Computed values

1. orthorhombic C2CeNi [Amm2, No. 38]: r2SCAN+D4 elastic constant C33 256 GPa, elastic constant C44 119 GPa, elastic constant C66 76.1 GPa
2. tetragonal F2Zn: SCAN elastic constant C33 234 GPa, elastic constant C44 40.7 GPa, elastic constant C66 89.8 GPa [measured: C33 192.2 GPa, C44 39.5 GPa, C66 80.7 GPa]
3. hexagonal B4Re [P63/mmc, No. 194]: rVV10 elastic constant C33 986 GPa, elastic constant C44 164 GPa, elastic constant C66 223 GPa
4. hexagonal As2In2Sr [P63/mmc, No. 194]: PBE0 elastic constant C33 95.6 GPa, elastic constant C44 31.5 GPa, elastic constant C66 35.4 GPa
5. tetragonal EuGe3Ir [I4mm, No. 107]: HSE06+D3 elastic constant C33 193 GPa, elastic constant C44 48.4 GPa, elastic constant C66 51.5 GPa
6. MgAgAs-type ErPdSb: r2SCAN+D4 elastic constant C33 163 GPa, elastic constant C44 55.3 GPa, elastic constant C66 55.3 GPa
7. CaO: vdW-DF-cx elastic constant C33 232 GPa, elastic constant C44 76.3 GPa, elastic constant C66 76.3 GPa [measured: C44 80.6 GPa (298 K, quoted from Dragoo and Spain)]
8. hcp Tm [P63/mmc, No. 194]: r2SCANh (remark: perhaps far from converged in the k-mesh) elastic constant C33 106 GPa, elastic constant C44 36.4 GPa, elastic constant C66 33.4 GPa [measured: C33 81.5 GPa (ultrasonic velocities at room temperature), C44 28.2 GPa (ultrasonic velocities at room temperature)]
9. monticellite (CaMgO4Si): r2SCAN+D4 elastic constant C33 236 GPa, elastic constant C44 65.4 GPa, elastic constant C66 52.6 GPa
10. chalcopyrite CuGaTe2: r2SCAN0 elastic constant C33 81.5 GPa, elastic constant C44 39.0 GPa, elastic constant C66 38.4 GPa
11. rock-salt NaCl [Fm-3m]: revPBE+D3 elastic constant C33 62.4 GPa, elastic constant C44 11.8 GPa, elastic constant C66 11.8 GPa [measured: C44 12.87 GPa (cubic, single crystal, 298 K), C66 12.8 GPa (single crystal)]
12. skutterudite As3Co: r2SCAN+D4 elastic constant C33 279 GPa, elastic constant C44 90.9 GPa, elastic constant C66 90.9 GPa
13. pyrochlore O7Ti2Y2: rVV10 elastic constant C33 332 GPa, elastic constant C44 95.2 GPa, elastic constant C66 95.2 GPa [measured: C44 97.18 GPa (single crystal, resonant ultrasound spectroscopy)]
14. rocksalt CrN [Fm-3m, No. 225]: DFT (r2SCAN) elastic constant C33 608 GPa, elastic constant C44 161 GPa, elastic constant C66 161 GPa
15. rhombohedral LiNbO3 [R3c, No. 161]: RPBE elastic constant C33 190 GPa, elastic constant C44 31.1 GPa, elastic constant C66 54.7 GPa [measured: C33 245 GPa (single crystal, constant field), C44 60 GPa (trigonal, 298 K), C66 75 GPa (single crystal)]
16. forsterite (Mg2O4Si): B3LYP elastic constant C33 322 GPa, elastic constant C44 77.8 GPa, elastic constant C66 59.2 GPa